Computed values

formula & space group & system & functional & remark & result & measured \\
\hline
LiTaN$_2$ & No. 166 & - & DFT (r2SCAN) & - & magnetic moment 0.00 Bohr magnetons per atom & - \\
AlTaO$_4$ (aluminum orthotantalate) & No. 86 & - & DFT (r2SCAN) & - & magnetic moment 0.00 Bohr magnetons per atom & - \\
BeAlRhO$_4$ & No. 62 & - & hybrid DFT (HSE06) & - & formation energy -2.30 eV atom⁻¹ & - \\
Hf$_2$CO$_2$ & No. 164 & - & r2SCAN+rVV10 & - & theoretical direct band gap 2.19 eV & - \\
La$_3$Bi$_5$O$_8$I$_4$Cl$_4$ & No. 25 & lead substitutional on bismuth (Pb$_{Bi}$) & r2SCAN+rVV10, against HSE06's band edges & - & depth of the defect's deepest level from the nearer band edge 0.38 eV; acceptor transition level of the dopant relative to the valence-band maximum 0.38 eV & - \\
Ru$_8$PdZn$_7$Sb$_8$ & No. 225 & - & r2SCAN+rVV10 & - & crystallographic density D$_x$ 9.20 g/cc; formation energy with respect to competing phases 24 meV/atom; E$_{coh}$ 4.08 eV atom⁻¹; electronic density of states at the Fermi level N(E$_F$) 0.26 per eV per atom & - \\
La$_2$N$_2$S & No. 15 & - & DFT (r2SCAN) & - & magnetic moment 0.00 Bohr magnetons per atom & - \\
RbScO$_2$ & No. 194 & (0001) surface & r2SCAN+rVV10 & may be polar & surface energy per unit area 2.57 J m-2 & - \\
Fe$_3$Ni$_4$Al & No. 139 & - & DFT (r2SCAN) & - & bulk modulus K 186 GPa & - \\
Sr2Al2S5 & Cmcm & Fe on Al's site & derived from HSE06, and from the study of a defect (r2SCAN, against HSE06's band edges) & - & energy separation between the iron acceptor level and the closer band edge 1.71 eV & - \\
Zn5Ni24CrO30 & C2/m & - & r2SCAN+U & - & magnetic moment 0.07 Bohr magnetons per atom & - \\
Th2Ni2Bi & P4/mbm & - & DFT (r2SCAN) & - & bulk modulus K 100 GPa & - \\
KHf2TaN4 & P63mc & - & DFT (r2SCAN) & - & V/N 12.8 Å^3/atom & - \\
Zr12Si8SeS3 & P21/m & - & DFT (r2SCAN) & - & shear modulus 78 GPa; E-modulus 197 GPa & - \\
AgIn$_3$As$_2$Te$_2$ & No. 115 & - & r2SCAN+rVV10 & - & shear modulus 19 GPa; E-modulus 50 GPa & - \\
Zr$_5$AsP$_3$ & No. 8 & interstitial helium atom (He$_{i}$) & DFT (r2SCAN) & - & He binding energy (one added atom) -1.42 eV; effective volume of one added helium atom 10.7 Å3; net cell magnetic moment change ΔM for one added He atom 0.00 μB & - \\
Si (elemental silicon) & No. 12 & - & hybrid DFT (HSE06) & - & theoretical bandgap energy 0.51 eV & Si (adamantine, Fd-3m): band gap 1.12 eV (300 K) \\
Pd$_2$AlSi & No. 4 & slab: large & RPBE & - & RPBE-calculated hydrogen adsorption energy ΔE_H* -0.08 eV; E$_{ads}$ of CO (RPBE) -0.55 eV; DFT-RPBE adsorption energy of atomic hydrogen minus that of CO 0.47 eV & - \\
Li11Mg6Al15As4Se8S20 & P-42m & - & DFT (r2SCAN) & - & formation energy -1.33 eV atom⁻¹ & - \\
PdAlTe$_2$ & No. 122 & - & r2SCAN+rVV10 & - & V/N 28.1 Å^3/atom & - \\
C54 TiGe2 & Fddd & - & BEEF-vdW & - & V/N 16.2 Å^3/atom & volume 15.97 Å³/atom (diffraction) \\
Be$_3$Ga$_2$Si$_6$O$_{18}$ & No. 21 & - & hybrid DFT (HSE06) & - & theoretical direct band gap 6.31 eV & - \\
Hf$_2$TaSe$_6$ & No. 162 & - & r2SCAN+D4 & - & magnetic moment 0.00 Bohr magnetons per atom & - \\
Sc$_2$W$_5$B$_7$ & No. 63 & - & DFT (r2SCAN) & - & bulk modulus K 289 GPa & - \\